{"formula": "CuAsS", "case": "(001)-oriented film, around 11 angstroms thick, outermost arsenic swapped out for lithium", "xc": "PBE+D4", "remark": "doubtful: the gap is so narrow that the bands may be crossed or inverted", "computed minimum direct band gap [eV]": 0.034}
{"formula": "HfSnO4", "sg": "P-421m", "case": "(100) surface, 9.7 Å film", "xc": "HSE06@PBE", "computed minimum direct band gap [eV]": 4.000}
{"formula": "BiSb3S2Te4", "sg": "Cm", "xc": "DFT-PBE", "computed minimum direct band gap [eV]": 0.353}
{"formula": "Sr2TiSnO6", "sg": "I4/m", "case": "(100) surface, 5.6 Å film", "xc": "DFT-PBE", "computed minimum direct band gap [eV]": 3.169}
{"formula": "tetragonal SnBaF4", "case": "isolated sheet, thickness of 2 layers", "xc": "PBE0@PBE", "computed minimum direct band gap [eV]": 5.073}
{"formula": "ordered Mg0.5Zn0.5Te(11-20)", "sg": "No. 160", "case": "t_film = 6.6 Å", "xc": "HSEsol", "computed minimum direct band gap [eV]": 2.748}
{"formula": "SnSSe", "sg": "No. 12", "case": "isolated sheet, 1-layer slab", "xc": "DFT-HSE06", "computed minimum direct band gap [eV]": 1.678}
{"formula": "3C-SiC(110)", "sg": "No. 216", "case": "9.3 Å layer with hydrogen surface passivation", "xc": "DFT-HSE06", "computed minimum direct band gap [eV]": 2.986, "experimental value": "bulk SiC (cubic, F-43m): smallest direct gap = 6.0 eV (300 K)"}
{"formula": "rock-salt KCl", "sg": "Fm-3m", "case": "(001) surface, 6.2 Å film", "xc": "DFT-r2SCAN", "computed minimum direct band gap [eV]": 5.792, "experimental value": "bulk KCl (NaCl structure, Fm-3m): band gap = 8.5 eV (approximate value)"}
{"formula": "In3PAs2(110)", "sg": "No. 20", "case": "t_film = 5.7 Å", "xc": "TPSS", "computed minimum direct band gap [eV]": 1.330, "experimental value": "bulk In3PAs2 (alloy, F-43m): band gap = 0.7 eV (0 K, transmission edge and photoluminescence)"}
{"formula": "ordered GaP0.5As0.5(110)", "sg": "No. 26", "case": "t_film = 3.4 Å", "xc": "DFT-PBE", "computed minimum direct band gap [eV]": 2.115, "experimental value": "GaP0.5As0.5 (alloy, F-43m): smallest direct gap = 2.04 eV (polycrystal, 1e+17 carriers per cm³, 300 K, electroreflectance)"}
{"formula": "ZnHgMgTe3(11-20)", "sg": "No. 156", "case": "t_film = 11.2 Å", "xc": "DFT-PBE", "computed minimum direct band gap [eV]": 1.427}
{"formula": "zinc-blende Si0.5Ge0.5(110)", "case": "3.9 Å layer with hydrogen surface passivation", "xc": "PBE0@PBE", "computed minimum direct band gap [eV]": 3.541}
{"formula": "ordered MoTe1.5S0.5", "sg": "No. 8", "case": "isolated sheet, 1-layer slab", "xc": "r2SCAN+rVV10", "computed minimum direct band gap [eV]": 1.238}
{"formula": "ordered Mg0.5Zn0.5O", "sg": "No. 166", "xc": "DFT (LDA)", "computed minimum direct band gap [eV]": 2.966, "experimental value": "Mg0.5Zn0.5O (alloy, P63mc): band gap = 4.5 eV (film)"}
{"formula": "tetragonal rutile SnO2(110)", "case": "t_film = 6.8 Å", "xc": "HSE06@PBE", "computed minimum direct band gap [eV]": 2.673, "experimental value": "SnO2 (P42/mnm): band gap = 3.5 eV (n-type electrode)"}